1. Cd3HgZn3Te7 in R3m, no. 160: DFT (r2SCAN) lattice constant a 4.497 Å, lattice constant c 77.60 Å
2. Au in Fm-3m, Y substituting for Au, 1 in 27: DFT (r2SCAN) lattice constant a 4.149 Å, mean distance from the doped site to its 12 nearest neighbours 2.948 Å, change in volume per atom 1.889 %
3. pyrochlore gadolinium titanate, Hf atom occupying a Ti lattice site, 1 of 8 replaced: DFT-PBEsol lattice constant a 10.18 Å, mean distance from the doped site to its 6 nearest neighbours 2.063 Å, change in volume per atom 1.738 %
4. Heusler HfPd2Sn: DFT (r2SCAN) lattice constant a 6.560 Å, density 12.00 g/cm³, mean distance to the nearest neighbour 2.840 Å, mean distance from Pd to its 8 nearest neighbours 2.840 Å; vs measured: a = 6.527 Å (cubic MnCu2Al-type full Heusler, 300 K, powder XRD)
5. Ca2Co4Ge3P in P4mm, no. 99, Ni atom occupying a Co lattice site (next to 2 Ge and 2 P), 12.5% Ni-doped: DFT (r2SCAN) lattice constant a 3.927 Å, lattice constant c 10.08 Å, mean distance from the doped site to its 4 nearest neighbours 2.307 Å, change in volume per atom 0.272 %
6. CsYbI3 in Pnma: hybrid DFT (HSE06) (remark: doubtful) lattice constant a 8.847 Å, lattice constant b 12.41 Å
7. MgLaAg in P-62m: DFT (r2SCAN) lattice constant a 7.922 Å, lattice constant c 4.346 Å; vs measured: a = 7.853 Å (ZrNiAl type)
8. manganese aluminum boride in P4/mbm, no. 127, Fe atom occupying a Mn lattice site, 1 of 12 replaced: DFT-PBEsol lattice constant a 5.551 Å, lattice constant c 2.802 Å, mean distance from the doped site to its 6 nearest neighbours 2.153 Å, change in volume per atom 0.074 %